Computed values

When Ge₂HfN₄ (Pm) (+3% biaxial strain parallel to (010)) is calculated with PBEsol, the electron effective mass is 0.28 mₑ.

We ran CHGNet 0.3.0 (machine-learned potential) on SnSi3Ge4 (P-43m) (-0.75% biaxial strain in the (111) plane) and found that its volume is 23.7 Å³ per atom.

We ran PBE on MgZnSn₂O₆ (R3) and found that its E_form is -1.79 eV atom⁻¹.

We ran PBE+U on Ba₄Mn₃F₁₄ (P6̄2m) and found that its E_form is -3.67 eV atom⁻¹.

We ran PBEsol on TiAs (titanium arsenide) (Fm3̄m) (same cell size and shape as ZrAs) and found that its elastic stiffness coefficient c44 is 37.33 GPa.

When IrCo₃Si₄ (R3) ([0001]–[11̄00] shear strain: +1.5%) is calculated with revPBE, the E(ε) − E(0) is 0.756 meV atom⁻¹ and the shearing stress is 1.481 GPa.

We ran PET-OMat-S (machine-learned potential) on TiNb₂Si₆ (C222) and found that its softest optical mode frequency at q = 0 (negative if unstable) is 134.3 cm-1.

We ran HSE06 on MgZn₃Te₄ (Amm2) (-0.75% biaxial strain parallel to (001)) and found that its theoretical bandgap energy is 2.16 eV. Measurements on unstrained MgZn3Te4 (alloy, F-43m) find a band gap of 2.4 eV (UV-vis-NIR transmittance).

We ran PBE on WMo₃Se₂Te₆ (Imm2) ([001]–[100] shear strain: +1.5%) (remark: doubtful) and found that its hole effective mass (harmonic mean over directions) is 0.739 mₑ.

When tetragonal perovskite BTO (uniaxial strain ∥ [001]: +2.4%) is calculated with rigid-ion Morse (force field) (remark: doubtful), the softest optical mode frequency at q = 0 (negative if unstable) is 188.6 cm-1.

We ran MACE-MPA-0 (machine-learned potential) on rock-salt yttrium monophosphide (Fm3̄m) and found that its Hill shear modulus is 62.24 GPa, its VRH Young's modulus is 152.8 GPa, its elastic stiffness coefficient c11 is 215.3 GPa, its elastic stiffness coefficient c12 is 32.48 GPa and its elastic stiffness coefficient c44 is 47.90 GPa.

When NbWCrN₃ (P3m1) is calculated with r2SCAN+rVV10 (remark: not the ground state; doubtful), the theoretical bandgap energy is 0.00 eV.

We ran SevenNet-0 (machine-learned potential) on rock-salt SnTe (Fm-3m) (+3% biaxial strain in the (001) plane) and found that its E(ε) − E(0) is 20.20 meV atom⁻¹ and its average of the two in-plane principal stresses (tension taken as positive) is 3.037 GPa.

We ran PBEsol on CuAu-ordered copper indium diselenide and found that its softest optical mode frequency at q = 0 (negative if unstable) is 49.97 cm-1.

When Rb₂GeSe₃ (C2/m) (-2.4% strain along the [001] axis, no transverse cell relaxation) is calculated with PBEsol, the theoretical Eg (direct) is 1.548 eV.

We ran HSE06@PBE on InGaP₂ (P3m1) (-0.75% biaxial strain parallel to (101̄0)) and found that its theoretical bandgap energy is 1.30 eV. In the lab, unstrained InGaP2 (phase not stated) shows a band gap of 1.8 eV.

We ran r2SCAN on Sc₂InGaO₆ (R3) (-3% strain along the [0001] axis, no transverse cell relaxation) and found that its theoretical bandgap energy is 4.01 eV.

When AlB5N6 (P3m1) is calculated with r2SCAN+D3(BJ), the a is 2.555 angstrom, the lattice constant c is 21.96 angstrom, the density is 2.208 g/cm^3 and the average nearest-neighbour interatomic distance is 1.514 angstrom.

When CuPbAlAs₂ (Pmmm) is calculated with PBE (remark: doubtful), the Fermi-level density of states is 0.310 states/eV per atom.

When HfTa2C3 (P-3m1) is calculated with SevenNet-0 (machine-learned potential), the softest optical mode frequency at q = 0 (negative if unstable) is 88.01 cm-1.

When Zn2InGaAl2O8 (Pm) (on the lattice of Cd2InGaAl2O8) is calculated with PBE0@PBE, the theoretical Eg (direct) is 3.851 eV.

We ran GFN1-xTB (tight binding) on Ge (Ia-3) and found that its longitudinal wave speed cL in a polycrystal is 4.494 km/s, its polycrystalline shear wave velocity is 2.510 km/s and its elastic-constant Debye temperature TD is 294.4 K. When Ge (Fd-3m) is measured, the longitudinal speed of sound is 5.41 km/s, the transverse speed of sound is 3.1 km/s (293 K) and the Debye temperature is 373 K (calorimetric).

When MnTe₂ (manganese ditelluride) (P6₃/mmc) is calculated with PET-OMat-S (machine-learned potential) (remark: doubtful: it includes the strain energy of another functional's geometry), the E_form is -0.15 eV atom⁻¹. In the lab, MnTe2 (Pa-3) shows a formation enthalpy of -125.6 kJ/mol.

We ran PBE on a sheet of WMoSe4 (+2.25% uniaxial strain in its plane, at right angles to a shortest lattice vector, other dimensions held) and found that its conduction band minimum below the vacuum level is 3.93 eV.